DFT results

| Compound | Space group | Case | Method | Remark | Result | experiment |
|---|---|---|---|---|---|---|
| L12 PdCu3 | Pm-3m | - | r2SCAN | - | V/N 12.4 Å^3/atom | volume = 12.56 Å³/atom (diffraction) |
| β-sodium tetrahydridoborate | P4<sub>2</sub>/nmc, tetragonal | - | r²SCANh | - | calculated energy band gap 7.56 eV | - |
| V<sub>4</sub>Ba<sub>2</sub>Te<sub>3</sub>O<sub>18</sub> | C2/c, monoclinic | - | BEEF-vdW | it relaxed far from the starting structure | a 20.732 Å; cell parameter along the b axis 5.867 Å; length of lattice vector c 14.936 Å; β 99.25 ° | - |
| titanium tin carbide MAX phase | P6<sub>3</sub>/mmc, hexagonal | - | vdW-DF3-opt2 | - | bulk elastic modulus 143 GPa | bulk modulus = 152 GPa (MAX phase) |
| Os<sub>2</sub>KO<sub>6</sub> | Fd-3m, cubic | - | HSEsol | - | E<sub>f</sub> -1.13 eV atom⁻¹ | - |
| B1 barium monoselenide | - | - | BEEF-vdW | - | V/N 37.6 Å^3/atom | volume = 35.94 Å³/atom (diffraction) |
| dysprosium sesquisulfide | Pnma, orthorhombic | on the r2SCAN structure | G0W0@HSE06 | 4f levels left out | calculated lowest direct bandgap 2.11 eV | band gap = 1.77 eV (orthorhombic) |
| orthophosphoric acid | P2<sub>1</sub>/c, monoclinic | - | vdW-DF3-opt2 | - | V/N 9.7 Å^3/atom | volume = 8.67 Å³/atom (295 K, diffraction) |
| ZrCuRbSe<sub>3</sub> | Cmcm, orthorhombic | - | r²SCAN+D3 | - | E<sub>f</sub> -1.33 eV atom⁻¹ | - |
| corundum-type dirhodium trioxide | - | - | r²SCAN0 | - | a 5.090 Å; length of lattice vector c 13.795 Å | a = 5.11, c = 13.82 Å (corundum type) |
| disilicon dinitride oxide | Cmc2<sub>1</sub>, orthorhombic | - | PBE | - | elastic constant C<sub>33</sub> 313 GPa; elastic constant C<sub>44</sub> 132 GPa; elastic constant C<sub>66</sub> 73.3 GPa | - |
| antifluorite Na2Se | Fm-3m | on the r2SCAN+rVV10 structure | DD-RSH-CAM with spin-orbit coupling | - | calculated lowest direct bandgap 4.17 eV | - |
| Tl2Te3 | Cc | on the r2SCAN+rVV10 structure | TASK | - | calculated energy band gap 0.83 eV | Tl2Te3 (C2/c): band gap = 0.68 eV |
| Nb3Ir | Pm-3n | - | r²SCAN+rVV10 | - | longitudinal wave velocity v<sub>l</sub> 5.81 km s⁻¹; shear wave velocity 3.13 km s⁻¹; θ<sub>D</sub> 402 K | Debye temperature = 409 K (polycrystal, calorimetric, low-temperature specific heat) |
| wakefieldite (cerium(III) vanadate) | - | - | LDA | - | calculated energy band gap 0.00 eV | band gap = 1.8 eV (powder, diffuse reflectance) |
| B2 NiAl | Pm-3m | - | r2SCAN | - | isotropic modulus of rigidity 84.9 GPa; orientation-averaged Young's modulus 220 GPa; elastic constant C<sub>11</sub> 236 GPa; elastic constant C<sub>12</sub> 151 GPa; elastic constant C<sub>13</sub> 151 GPa; elastic constant C<sub>33</sub> 236 GPa | shear modulus = 71.5 GPa (polycrystal, 295 K), Young's modulus = 188 GPa, C11 = 204.6 GPa (single crystal), C12 = 137 GPa |